Computed values

wurtzite MgTe (space group P63mc) by GGA-PBEsol -> C33 56.26 GPa, C44 9.82 GPa, isotropic Poisson ratio (VRH) 0.361, longitudinal wave velocity of the polycrystalline aggregate 3.682 km/s, polycrystalline transverse sound velocity 1.716 km/s, θ_D from elastic constants 178.7 K
B2 NbRu (space group Pm-3m, No. 221) by PET-OMat-S (machine-learned potential) -> formation energy per atom -0.1 eV per atom
Fe3Rh4In (space group Pmmm, No. 47) by GGA-PBEsol -> calculated energy gap 0.0 eV
BaSrHfPbO6 (space group Pmm2, No. 25) by GGA-PBEsol (remark: doubtful) -> hole effective mass (harmonic mean over directions) 1.247 m_e
gallium phosphide (GaP) (space group R-3m, No. 166), under biaxial strain of -1% in the (11-20) plane by GGA-PBEsol (remark: doubtful) -> static relative permittivity 14; vs lab value: unstrained GaP (F-43m): static permittivity 11.11
In3PAsSb (space group Imm2, No. 44) by AM05 -> calculated energy gap 0.0 eV
CaSnO2 (space group P4mm, No. 99) by GGA-PBEsol -> K_0 34 GPa
tin monoxide (SnO), free-standing 2D crystal, ε_biax = +1.2% in plane by WC -> electron affinity (EA) 2.3 eV